Compound & Space group & System & experiment & Functional & Remark & Result \\
\hline
yttrium aluminum oxide (Y3AlO6) & #8 & - & - & PBEsol & - & directionally averaged hole effective mass (harmonic mean) 2.683 mₑ \\
ordered GeSe0.5Te0.5 & - & 2D sheet, +1% biaxial strain in its plane & - & r²SCAN+rVV10 & - & directionally averaged hole effective mass (harmonic mean) 0.178 mₑ; E_strain 1.400 meV per atom; average in-plane stress (tensile positive) 1.141 N/m \\
indium gallium aluminum nitride (In2GaAlN4) & #156 & - & - & r2SCAN & - & ΔHf -0.51 eV atom⁻¹ \\
potassium molybdate(VI) (K2MoO4) & #227 & - & K2MoO4 (C2/m): formation enthalpy = -1497.9 kJ/mol & r2SCAN & doubtful: it includes the strain energy of another functional's geometry & ΔHf -2.26 eV atom⁻¹ \\
Br1 P1 Ti1 & #187 & -0.75% biaxial strain in the (0001) plane & - & rVV10 & - & atomic volume 23.2 Å^3/atom \\
ZnAl2CSi & P3m1 & at 3 GPa & - & PBE & - & electronic DOS in a window of about ±0.2 eV centered on the Fermi energy 0.246 states/eV per atom \\
θ-Ni2Si & P63/mmc & at 6 GPa & Ni2Si (P63/mmc) at ambient pressure: volume = 10.22 Å³/atom (diffraction) & PBE & - & atomic volume 10.7 Å^3/atom \\
S3 Se1 Sn1 Ti1 & #156 & +1.6% biaxial strain in the (0001) plane & - & HSE06 & doubtful: the step to a band edge, which was taken from another method's bands, may not hold here & calculated E_gap 0.74 eV \\
barium lanthanum niobium oxide (Ba2LaNbO6) & #12 & +2% biaxial strain in the (100) plane, other dimensions held & - & PBE & - & calculated E_gap 3.03 eV \\
ytterbium manganese oxide (YbMnO2) & #166 & - & - & PBE & not the ground state; 4f moments left out & magnetization M 1.25 Bohr magnetons per atom \\
scandium yttrium aluminum nitride (ScYAlN3) & #156 & - & - & PBEsol & - & atomic volume 14.1 Å^3/atom \\
platinum palladium silicide (PtPdSi) & #216 & - & - & PET-MAD-S 1.6 (machine-learned potential) & - & atomic volume 15.3 Å^3/atom \\